{"compound": "D024 Pd3Hf", "measured": "formation enthalpy -354 kJ/mol, or -0.9172 eV/atom (powder, direct synthesis calorimetry)", "method": "revTPSS", "formation energy per atom [eV atom⁻¹]": -0.90}
{"compound": "alpha-Sn2Pd", "measured": "formation enthalpy -150 kJ/mol (at 300 K, by direct drop calorimetry)", "method": "HSE06", "formation energy per atom [eV atom⁻¹]": -0.44}
{"compound": "A15 Nb3Sn", "space_group": "Pm-3n", "measured": "NbSn0.3333 (alloy, Pm-3n): formation enthalpy -21.59 kJ/mol (298 K, Knudsen effusion mass spectrometry at high temperature)", "method": "AM05", "formation energy per atom [eV atom⁻¹]": -0.23}
{"compound": "CdCl2-type nickel diiodide", "space_group": "R-3m", "measured": "formation enthalpy -96.42 kJ/mol (298.15 K, value selected in a critical review of measurements)", "method": "r2SCAN+U+rVV10, corrected for spin-orbit coupling", "formation energy per atom [eV atom⁻¹]": -0.27}